[r²SCAN] CdZnSeTe [Cc]: formation energy = -0.67 eV/atom
[r²SCAN] RuV2 [P4/mmm]: density of states within about 0.2 eV of the Fermi level = 0.833 states/eV per atom
[r²SCAN] NiAs-type AlAs [P63/mmc], +2.4% biaxial strain in the (0001) plane (remark: without LO-TO splitting): highest zone-center phonon frequency = 413 cm-1; vs experimental value: unstrained AlAs (zinc blende, F-43m): highest zone-centre phonon = 363 cm⁻¹ (Raman)
[PET-OMat-S (machine-learned potential)] L12 TiNi3 [Pm-3m]: formation energy = -0.47 eV/atom; vs experimental value: TiNi3 (P63/mmc): formation enthalpy = -140.16 kJ/mol (298 K)
[HSE] VCo3Se4 [P-43m]: lowest optical phonon at the zone centre (negative if imaginary) = -83.70 cm⁻¹
[r²SCAN+rVV10] Bi2Pb4O [I4/mmm]: volume = 28.9 Å³/atom
[RS-DDH] IrNaSe2 [R-3m]: computed smallest direct gap = 1.502 eV
[PET-OMat-S+D3(BJ) (machine-learned potential)] Nowotny–Juza lithium zinc nitride: lowest optical phonon at the zone centre (negative if imaginary) = 352.3 cm⁻¹, mean lattice thermal conductivity at 300 K = 17.52 W/(m K), mean lattice thermal conductivity at 300 K with a single isotope of each element = 21.28 W/(m K)
[PET-OMAD-S (machine-learned potential)] CuAgAl2Se4 [I-4]: bulk modulus = 65 GPa
[GGA-PBEsol] Al3In2As3P2 [Imm2], external pressure of 2 GPa (remark: doubtful): mean electronic relative permittivity = 10.15, long-wavelength refractive index (mean over directions) = 3.187
[r²SCAN+D4] AuSbAs [P3m1]: density of states within about 0.2 eV of the Fermi level = 0.404 states/eV per atom
[HSE] AgY2Mg [Fm-3m]: density of states within about 0.2 eV of the Fermi level = 0.661 states/eV per atom, mean Fermi velocity = 5.146 10⁵ m/s